cryolite (Na<sub>3</sub>AlF<sub>6</sub>); MS2; calculated minimum direct energy gap: 7.47 eV
bismuthinite (Bi<sub>2</sub>S<sub>3</sub>) [Pnma], geometry optimized at the r²SCAN+rVV10 level; an optimally tuned hybrid with spin-orbit coupling; calculated minimum direct energy gap: 1.46 eV [measured: Bi2S3 (Pnma): smallest direct gap = 1.7 eV (electrodeposited film)]
half-Heusler HfPtSn; r2SCAN, corrected for spin-orbit coupling; calculated minimum direct energy gap: 2.22 eV
olivine LiFePO<sub>4</sub>; r2SCANh; calculated minimum direct energy gap: 3.06 eV
monoclinic Cl7 Nb3 Se5 [P2<sub>1</sub>/m], geometry optimized at the r²SCAN+rVV10 level; DD-r2SCANH with spin-orbit coupling; calculated minimum direct energy gap: 2.57 eV [measured: band gap = 1.49 eV (monoclinic, 300 K)]
cubic vacancy-ordered double perovskite Rb<sub>2</sub>TeI<sub>6</sub>, geometry optimized at the r²SCAN+rVV10 level; B3LYP; calculated minimum direct energy gap: 2.50 eV
orthorhombic Ba1 Hg1 Se2 [Pmc2<sub>1</sub>], geometry optimized at the r²SCAN+rVV10 level; LAK; calculated minimum direct energy gap: 1.42 eV [measured: band gap = 1.56 eV (optical diffuse reflectance spectroscopy)]
beta-Ge3N4 [P63/m]; HSE06+D3; calculated minimum direct energy gap: 3.93 eV
grossular (Ca<sub>3</sub>Al<sub>2</sub>Si<sub>3</sub>O<sub>12</sub>); r2SCANh; calculated minimum direct energy gap: 6.85 eV
cubic Lu2 O3 [Ia-3]; LAK; calculated minimum direct energy gap: 4.11 eV [measured: band gap = 5.79 eV (optical spectra)]
ilmenite NiTiO<sub>3</sub>; B3LYP; calculated minimum direct energy gap: 4.45 eV
monoclinic Cl5 K1 Pb2 [P2<sub>1</sub>/c], geometry optimized at the r²SCAN+rVV10 level; PBE0 (remark: it relaxed far from the starting structure); calculated minimum direct energy gap: 5.43 eV [measured: band gap = 4.79 eV (monoclinic)]
monoclinic Cl4 Zr1 [P2/c]; SCAN; calculated minimum direct energy gap: 4.04 eV
zero-dimensional perovskite Cs<sub>4</sub>PbBr<sub>6</sub> [R-3c], geometry optimized at the r²SCAN+rVV10 level; G₀W₀@HSE06; calculated minimum direct energy gap: 6.38 eV [measured: optical gap = 3.6 eV (powder, 295 K, diffuse reflectance)]
cubic Cd1 S4 Tm2 [Fd-3m]; PBE+D3 (remark: 4f levels left out); calculated minimum direct energy gap: 1.14 eV [measured: band gap = 2.4 eV (spinel)]
triclinic Ag2 K1 S3 Sb1 [P-1], r2SCAN-optimized structure; HISS; calculated minimum direct energy gap: 2.97 eV
defect chalcopyrite ZnGa<sub>2</sub>Se<sub>4</sub>, r2SCAN-optimized structure; HSE06; calculated minimum direct energy gap: 2.52 eV [measured: band gap = 2.2 eV (defect chalcopyrite, 298 K, approximate)]
rock-salt YN [Fm-3m]; HSEsol; calculated minimum direct energy gap: 1.41 eV [measured: smallest direct gap = 1.45 eV (powder, optical absorption edge)]
trigonal Ca1 I2 [P-3m1], geometry optimized at the r²SCAN+rVV10 level; G₀W₀@HSE06; calculated minimum direct energy gap: 6.40 eV
CsSc(SeO3)2 [Pnma], on the r2SCAN structure; r2SCAN0; calculated minimum direct energy gap: 6.94 eV [measured: optical gap = 5.2 eV (298 K, UV-vis diffuse reflectance)]
monoclinic B3 Ca5 F1 O9 [Cm], r2SCAN-optimized structure; an optimally tuned hybrid; calculated minimum direct energy gap: 7.80 eV
tetragonal BiOCl [P4/nmm], on the r2SCAN+rVV10 structure; DD-RSH-CAM with spin-orbit coupling; calculated minimum direct energy gap: 4.30 eV [measured: smallest direct gap = 3.5 eV (298 K, optical absorption)]
orthorhombic Cd1 Cs1 Se3 Y1 [Cmcm]; MS2; calculated minimum direct energy gap: 2.60 eV [measured: optical gap = 2.54 eV (for light along the 11.1 Å axis, at an unstated temperature, by optical absorption, on a single crystal)]
orthorhombic Cs1 Gd1 Hg1 Se3 [Cmcm]; vdW-DF3-opt2; calculated minimum direct energy gap: 1.22 eV [measured: band gap = 2.53 eV (orthorhombic, single crystal, (001) face)]
orthorhombic Bi6 Cu3 I1 S10 [Pnma]; PBE0; calculated minimum direct energy gap: 2.06 eV
rhombohedral Na1 S2 Yb1 [R-3m]; PBE0; calculated minimum direct energy gap: 3.02 eV
wittichenite (BiCu<sub>3</sub>S<sub>3</sub>); HSE06+D3; calculated minimum direct energy gap: 1.83 eV [measured: BiCu3S3 (P212121): smallest direct gap = 1.18 eV (film, 80 K, optical absorption onset)]
senarmontite (Sb<sub>2</sub>O<sub>3</sub>); HSE06+D3; calculated minimum direct energy gap: 4.27 eV [measured: Sb2O3 (Pccn): band gap = 3.32 eV (powder, UV-Vis diffuse reflectance)]
cubic BaTiO<sub>3</sub> [Pm-3m]; LDA; calculated minimum direct energy gap: 1.87 eV [measured: band gap = 3.41 eV (thermal gap from high-temperature equilibrium conductivity (above 600 C), conductivity minimum vs PO2)]
marcasite-type RuAs2 [Pnnm], on the r2SCAN structure; G₀W₀@r2SCAN; calculated minimum direct energy gap: 1.11 eV
orthorhombic Ba2 In1 Te5 Y1 [Cmc2<sub>1</sub>], geometry optimized at the r²SCAN+rVV10 level; G₀W₀@PBE; calculated minimum direct energy gap: 1.55 eV [measured: band gap = 1.36 eV (powder, diffuse reflectance)]
tetragonal spinel ZnMn<sub>2</sub>O<sub>4</sub>; PBE0; calculated minimum direct energy gap: 3.95 eV [measured: band gap = 1.7 eV (spinel, p-type)]